Computed values

Compound, Symmetry, System, experimental value, Theory, Result
Zn4Cd2Mg2AsTe7, "P1, No. 1", small pair separation, -, DFT-HSE06, theoretical widest gap near the Fermi level 1.916 eV; theoretical gap between filled and empty levels 0.000 eV
CdAt2, "R-3m, No. 166", -, -, mBJ, theoretical widest gap near the Fermi level 2.337 eV; theoretical gap between filled and empty levels 2.337 eV
Ga3NP2, R3, "As substituting for P (site 2 of 2), 1 in 8", -, DFT-HSE06, theoretical widest gap near the Fermi level 0.330 eV; theoretical gap between filled and empty levels 0.330 eV
orthorhombic gadolinium aluminate, -, -, "optical gap = 7.08 eV (host exciton energy), ordered moment = 6.1 μB (for Gd, below 0.83 of the Néel temperature, neutron diffraction)", DFT-HSE06, theoretical widest gap near the Fermi level 6.772 eV; theoretical gap between filled and empty levels 6.772 eV; largest spin moment on one atom 6.934 μB
LuYGe2O7, "C2, No. 5", "S atom occupying an O lattice site (site 3 of 4), 1-in-21 replacement", -, DFT-HSE06, theoretical widest gap near the Fermi level 5.136 eV; theoretical gap between filled and empty levels 5.136 eV
CuGeF6, P-1, -, -, DFT-PBEsol, theoretical widest gap near the Fermi level 2.497 eV; theoretical gap between filled and empty levels 0.350 eV
stannite copper cadmium tin sulfide, -, -, band gap = 1.38 eV (tetragonal), N12, theoretical widest gap near the Fermi level 0.704 eV; theoretical gap between filled and empty levels 0.272 eV
strontium metaniobate (SrNb2O6), "C2/m, No. 12", "Cl atom occupying an O lattice site (site 1 of 3), 1-in-18 replacement", "undoped SrNb2O6 (P21/c): band gap = 4.18 eV (powder, UV-vis diffuse reflectance absorption edge)", DFT-HSE06, theoretical widest gap near the Fermi level 3.504 eV; theoretical gap between filled and empty levels 1.688 eV; net spin moment of the cell 1 μB; largest spin moment on one atom 0.764 μB
YTiSi2O7, C2, "neutral Si vacancy, 33-atom cell", -, r²SCAN+D3(BJ), theoretical widest gap near the Fermi level 3.060 eV; theoretical gap between filled and empty levels 0.718 eV
SnTl2HgI4, "C2/m, No. 12", -, -, DFT-HSE06, theoretical widest gap near the Fermi level 2.081 eV; theoretical gap between filled and empty levels 2.081 eV
ordered ZnS0.125Se0.875, "R3m, No. 160", "neutral missing Se atom (site 5 of 7), supercell of 48 atoms", -, DFT-HSE06, theoretical widest gap near the Fermi level 2.372 eV; theoretical gap between filled and empty levels 2.372 eV
Hg4Cd3Te7, "Cm, No. 8", "Zn atom occupying a Hg lattice site (site 1 of 4), 1-in-8 replacement", -, DFT-HSE06, theoretical widest gap near the Fermi level 0.661 eV; theoretical gap between filled and empty levels 0.661 eV